DFT results

Task: estimate the PET-OMat-S (machine-learned potential) result for ordered Cd0.8Hg0.2Te (space group No. 160) (biaxial ε∥ = -0.8%, (0001) plane).
Answer: volume 36.1 Å³/atom

Task: estimate the SevenNet-0+D3(BJ) (machine-learned potential) result for MgSiO3 (space group No. 161).
Answer: volume 8.4 Å³/atom
As measured, MgSiO3 (Pbca) has a volume of 10.42 Å³/atom (diffraction).

Q: What does GFN1-xTB (tight binding) give for In4P2AsSb (space group R3m) (-0.8% biaxial strain in the (0001) plane)?
A: The volume is 28.4 Å³/atom.

Task: estimate the MACE-MPA-0 (machine-learned potential) result for TaSi2C3 (space group No. 156) (biaxial ε∥ = +1%, (11-20) plane).
Answer: volume 12.0 Å³/atom

Task: estimate the PBEsol result for cubic SrCl2 (remark: doubtful: two programs disagree under PBEsol).
Answer: volume 27.5 Å³/atom
In the lab, SrCl2 (Fm-3m) shows a volume of 28.30 Å³/atom (diffraction).

Q: What does PBEsol give for ScB4N5 (space group No. 160)?
A: The volume is 7.2 Å³/atom.

Q: What does MACE-MPA-0 (machine-learned potential) give for ZnSiO3 (space group No. 12) (+1% uniaxial strain parallel to [010])?
A: The volume is 9.9 Å³/atom.
Experiment gives unstrained ZnSiO3 (C2/c) a volume of 11.05 Å³/atom (diffraction).

Q: What does r2SCAN give for Ba2SbTaO6 (space group No. 123)?
A: The volume is 15.1 Å³/atom.

Task: estimate the PBE+D3(BJ) result for Hf3V2Se8Te2 (space group P3m1).
Answer: volume 22.8 Å³/atom

Q: What does PBEsol give for fcc Co (-1% uniaxial strain parallel to [110])?
A: The volume is 10.3 Å³/atom.
Measurements on unstrained Co (Fm-3m) find a volume of 11.17 Å³/atom (diffraction).

Task: estimate the PBE result for Ti3CoPd2Ge3 (space group No. 38).
Answer: volume 15.2 Å³/atom

Task: estimate the PBE+D3(BJ) result for ordered Hf0.25Zr0.75S0.5Se1.5 (space group No. 6).
Answer: volume 23.7 Å³/atom